Simulation summary

Q: What does DFT-r2SCAN give for AlInGa₂O₆ (P-3m1) ((10-10) in-plane biaxial strain of -1.5%)?
A: The calculated lowest direct bandgap is 2.716 eV.

Task: estimate the DFT-PBEsol result for GaIn₆P₇ (R3m).
Answer: calculated lowest direct bandgap 0.455 eV

Q: What does DFT-PBEsol give for TiSi4C5 (Imm2)?
A: The calculated lowest direct bandgap is 1.181 eV.

Q: What does DFT-r2SCAN give for Cs₃NiF₅ (P4/mbm)?
A: The calculated lowest direct bandgap is 1.922 eV.

Experimentally, BaSrTi2O6 (alloy, Pm-3m) has a smallest direct gap of 3.96 eV (film, optical transmittance).
Q: What does DFT-PBE give for BaSrTi₂O₆ (Fm-3m)?
A: The calculated lowest direct bandgap is 1.791 eV.

Task: estimate the optB88-vdW result for Ca₂PH (P-6m2) (at a pressure of 6 GPa).
Answer: calculated lowest direct bandgap 1.808 eV

Q: What does PBE0@PBE give for BaPbF₄ (R-3m)?
A: The calculated lowest direct bandgap is 7.079 eV.

As measured, unstrained Na2MoO4 (Fd-3m) has an optical gap of 4.57 eV (absorption edge from [F(R)hv]^2 plot, UV-Vis diffuse reflectance).
Q: What does HSE06@PBE give for Na2MoO4 (Fd-3m) (+1% uniaxial strain along [001], other dimensions held)?
A: The calculated lowest direct bandgap is 6.342 eV.

Task: estimate the DFT-PBEsol result for Na₃TaNb₂O₉ (P-3m1) ((0001) in-plane biaxial strain of +3%).
Answer: calculated lowest direct bandgap 1.777 eV

Task: estimate the WC result for Hf₃PtS₈ (P2/m).
Answer: calculated lowest direct bandgap 0.991 eV

Task: estimate the HSE06@PBE result for BeMgO₂ (P3m1).
Answer: calculated lowest direct bandgap 6.122 eV

Q: What does HSE06@PBE give for Ba₂LaTaO₆ (Fm-3m)?
A: The calculated lowest direct bandgap is 5.260 eV.

When InP (F-43m) is measured, the band gap is 1.35 eV (300 K).
Q: What does PBE0 give for InP?
A: The calculated lowest direct bandgap is 1.906 eV.

Task: estimate the GW (G0W0@PBE) result for SnTeO₄ (Cmmm) (at a pressure of 5 GPa).
Answer: calculated lowest direct bandgap 2.700 eV

Task: estimate the DFT-PBE result for Cs₂ClBr (C2/m) ((001) in-plane biaxial strain of +0.8%).
Answer: calculated lowest direct bandgap 4.403 eV

Q: What does HSEsol give for Ag₃CuBr₄ (R-3m) (fixed Ag₃CuCl₄ cell)?
A: The calculated lowest direct bandgap is 1.699 eV.

In the lab, unstrained Cs2SnCl6 (cubic vacancy-ordered perovskite, Fm-3m) shows an optical gap of 4.4 eV (powder, optical absorption).
Task: estimate the HSE06@PBE result for vacancy-ordered double perovskite Cs₂SnCl₆ ((001) in-plane biaxial strain of -2%).
Answer: calculated lowest direct bandgap 3.861 eV

Q: What does WC give for ScInGa2O6 (R3)?
A: The calculated lowest direct bandgap is 2.753 eV.

As measured, GeO2 (rutile, P42/mnm) has a band gap of 4.6 eV.
Task: estimate the DFT-PBE result for GeO₂ (Cc).
Answer: calculated lowest direct bandgap 3.212 eV

Q: What does HSE06@PBE give for BaSrZr₂O₆ (P4/mmm) ((001) in-plane biaxial strain of -2%)?
A: The calculated lowest direct bandgap is 5.386 eV.

Q: What does DFT-PBEsol give for In₂GeSiO₇ (Cm) (uniaxial [010] strain of -1%)?
A: The calculated lowest direct bandgap is 2.495 eV.

Q: What does DFT (LDA) give for In₂SeS (P-6m2)?
A: The calculated lowest direct bandgap is 0.422 eV.

Experiment gives PbSe (Fm-3m) a smallest direct gap of 0.29 eV (rocksalt, 300 K, direct).
Task: estimate the DFT-PBE result for rock-salt PbSe.
Answer: calculated lowest direct bandgap 0.438 eV

Task: estimate the DFT-PBEsol result for GeSi₄C₅ (P3m1) (fixed SnSi₄C₅ cell).
Answer: calculated lowest direct bandgap 2.878 eV

Task: estimate the GW (G0W0@PBE) result for In2AlAs3 (P3m1) (-3% uniaxial strain along [1-100]).
Answer: calculated lowest direct bandgap 0.663 eV

Experimentally, CuCl (sphalerite, F-43m) has a band gap of 3.4 eV (4.2 K, direct).
Q: What does DFT-HSE06 give for CuCl (I4₁/amd)?
A: The calculated lowest direct bandgap is 2.755 eV.

Task: estimate the HSE06@PBE result for Ge₅SiN₈ (Pm) (uniaxial [010] strain of -1%).
Answer: calculated lowest direct bandgap 4.028 eV

Q: What does HSE06@PBE give for Cd₃ZnPbSeTe₄ (C222) (fixed Cd₃ZnHgSeTe₄ cell)?
A: The calculated lowest direct bandgap is 1.351 eV.

Task: estimate the HSE06@PBE result for Ag₂AlInTe₄ (I-4) ((001) in-plane biaxial strain of +0.8%).
Answer: calculated lowest direct bandgap 1.364 eV

Experiment gives Bi2Te3 (R-3m) a smallest direct gap of 0.18 eV.
Task: estimate the HSEsol result for Bi₂Te₃ (R-3m).
Answer: calculated lowest direct bandgap 0.496 eV

Q: What does LAK give for SiGeO₄ (Pnc2)?
A: The calculated lowest direct bandgap is 4.018 eV.

Task: estimate the HSE06@PBE result for Cs₂ZnBr₄ (Pnma).
Answer: calculated lowest direct bandgap 5.063 eV